Calculated properties

- antiperovskite Co$_4$N, at 8 GPa: vdW-DF2 reflectance R at λ = 589 nm 56.65 %, n(589 nm) 2.578, k (589 nm) 3.314, n(193 nm) 0.937, k (193 nm) 1.989
- cubic PuGa (space group Pm-3m): DFT-PBEsol volume per atom 21.1 Å³/atom
- rhombohedral KBrF$_2$ (space group R-3m): MGGAC orientationally averaged effective hole mass (harmonic average) 2.574 m_e
- orthorhombic Ru$_5$Ir (space group Cmmm), on the lattice of Fe5Ir: DFT-PBEsol average nearest-neighbour interatomic distance 2.470 Å, mean distance between the ruthenium site and the 8 closest atoms 2.480 Å
- GaB3N3P (space group Amm2): vdW-DF3-opt2 volume per atom 12.9 Å³/atom
- tetragonal CdCoSe$_2$ (space group P-4m2): DFT-HSE06 (remark: not the ground state) conduction-band effective mass 0.80 m_e
- monoclinic Mo$_4$CoNi$_3$Si$_4$ (space group Pm), on the lattice of Ti4CoNi3Si4: DFT-PBEsol DOS near E$_F$ (about ±0.4 eV) 0.778 states/eV per atom
- AgCuAl2Te4 (space group I-4): mBEEF computed electronic band gap 1.61 eV
- trigonal TiVSn$_2$S$_8$ (space group P-3m1), -1.2% biaxial strain in the (0001) plane: r²SCAN+D3(BJ) computed electronic band gap 0.00 eV
- monoclinic SnWO$_5$ (space group C2), +1% uniaxial strain along [010]: DFT-PBEsol orientationally averaged effective hole mass (harmonic average) 2.987 m_e, total energy per atom referenced to zero strain 0.402 meV per atom, σ$_{uniaxial}$ (tensile > 0) 1.323 GPa
- tetragonal GeTiO$_3$ (space group P4mm), at 12 GPa: HSEsol computed electronic band gap 2.50 eV
- tetragonal AgPtAu$_6$ (space group I4/mmm): EAM (force field) wavenumber of the lowest-lying optical phonon at the Brillouin zone centre (negative if imaginary) 58.88 1/cm
- tetragonal EuPtGe$_3$ (space group I4mm), +1.5% shear strain between [100] and [001]: DFT-PBEsol net spin moment 1.36 μB/atom [lab value: unstrained EuPtGe3 (BaNiSn3-type tetragonal, I4mm): saturation moment per atom = 1.3 μB (single crystal, in a saturating field, 1.85 K, magnetisation)]
- tetragonal Fe$_3$B (space group I-42m): OFR2 (remark: doubtful: it includes the strain energy of another functional's geometry) E$_{form}$ -0.19 eV/atom
- cubic MgZrCu$_4$ (space group F-43m): BLYP volume per atom 15.1 Å³/atom
- Ni6ZnCd (space group P-6m2): PET-OMat-S (machine-learned potential) volume per atom 12.2 Å³/atom